DFT-r2SCAN run on Al2Au2NiPdTi2 in P-4m2 finished: mean Bader charge on titanium atoms = 1.49 e, mean Bader charge on nickel atoms = -0.95 e, mean Bader charge on palladium atoms = -1.28 e, mean Bader charge on gold atoms = -1.94 e, mean Bader charge on aluminum atoms = 1.56 e
DFT-r2SCAN run on HfWZn4 in F-43m finished: G = 99.6 GPa, elastic modulus (E) = 248 GPa, transverse contraction ratio = 0.24, crystal density = 11.8 g cm⁻³, hydrostatic bulk modulus = 161 GPa, universal anisotropy index (5G_V/GR + KV/KR − 6) = 0.00
r2SCAN+rVV10 run on C8H8Ag2N6O11Zn in P-1 finished: number of 2p electrons per oxygen atom in filled states = 4.8, oxygen 2p band centre (filled states only, valence band top at zero) = -4.49 eV, number of 2p electrons per nitrogen atom in filled states = 3.2, nitrogen 2p band centre (filled states only, valence band top at zero) = -4.97 eV, number of 1s electrons per hydrogen atom in filled states = 0.4, hydrogen 1s band centre (filled states only, valence band top at zero) = -8.40 eV
DFT-r2SCAN run on B2TaW in Amm2 finished: plasma frequency ωp = 6.36 eV, rms band velocity at the Fermi level = 7.13 ×10⁵ m/s, ρλ = 9.30 ×10⁻¹⁶ Ω m², smallest intraband plasma frequency = 5.58 eV, maximum plasma frequency = 6.85 eV, ρλ product along the best axis = 8.21 ×10⁻¹⁶ Ω m²
DFT-r2SCAN run on CaO8Rh3Sr2 in R3m finished: formation enthalpy = -1.82 eV per atom
r2SCAN+rVV10 run on Ba5Bi2 in C2/c finished: mean Bader charge on barium atoms = 0.79 e, mean Bader charge on bismuth atoms = -1.93 e
r2SCAN+rVV10 run on CdCeTe3Tl in Cmcm finished: principal EFG component Vzz at the Tl site = -4.85 ×10²¹ V/m², EFG asymmetry parameter η at the Tl site = 0.18, principal EFG component Vzz at the Cd site = -4.72 ×10²¹ V/m², EFG asymmetry parameter η at the Cd site = 0.33
DFT-r2SCAN run on Ga3Rh in Cmcm finished: mean atomic volume = 15.6 A^3/atom; vs experimental value: Ga3Rh (Cmc21): volume = 15.56 Å³/atom (diffraction)
DFT-r2SCAN run on LaInO3 in P63cm finished: hydrostatic pressure coefficient of the energy gap = 24.5 meV/GPa, theoretical ∂Eg/∂(ln V) = -3.43 eV, theoretical dE_g^dir/d ln V = -3.51 eV, hydrostatic bulk modulus = 140 GPa
DFT-r2SCAN run on AlCu2Ga3 in P-4m2 finished: number of 3d electrons per copper atom in filled states = 9.6, copper 3d band centre (filled states only, Fermi level at zero) = -4.13 eV, number of 4s electrons per gallium atom in filled states = 1.2, gallium 4s band centre (filled states only, Fermi level at zero) = -6.55 eV, number of 4p electrons per gallium atom in filled states = 2.2, gallium 4p band centre (filled states only, Fermi level at zero) = -3.73 eV
r2SCAN+rVV10 shifted to the HSE06 gap run on AlGaNa2Se4 in I-4 finished: zero-frequency electronic refractive index = 2.21, optical dielectric constant = 4.90, refractive index at a wavelength of 589 nm = 2.33, Δn(λ → ∞) = 0.068, birefringence (λ = 589 nm) = 0.063, Abbe number = 14
DFT-r2SCAN run on FeSe5Zn4 in R3m finished: separation of the two highest valence bands in the VBM spin channel = 0.08 eV
DFT-r2SCAN run on NpNi2Ge2 in I4/mmm finished: interband imaginary permittivity ε″ at 0.5 eV = 74, interband imaginary permittivity ε″ at 0.75 eV = 33, interband imaginary permittivity ε″ at 1 eV = 21, interband imaginary permittivity ε″ at 1.25 eV = 16, interband imaginary permittivity ε″ at 1.5 eV = 14, interband imaginary permittivity ε″ at 2 eV = 12
DFT-r2SCAN run on Ag7Al3Ca2 in P2/m (remark: metallic, and in good metals electrons carry most of the heat) finished: bulk modulus divided by modulus of rigidity = 2.26, longitudinal sound velocity = 4.41 km/s, S-wave velocity VS = 2.33 km/s, mean sound velocity vm = 2.60 km/s, Debye temperature TD = 287 K, minimum phonon thermal conductivity = 0.69 W/(m K)
DFT-r2SCAN run on Ca3Ni2Zn9 in Immm finished: G = 28.2 GPa, elastic modulus (E) = 74.2 GPa, transverse contraction ratio = 0.32, crystal density = 5.67 g cm⁻³, hydrostatic bulk modulus = 65.7 GPa, universal anisotropy index (5G_V/GR + KV/KR − 6) = 1.1
DFT-r2SCAN run on GaNi2SiY in P4/nmm finished: L* = 77, redness (a*) = 1, yellowness (b*) = 7, chroma C* = 7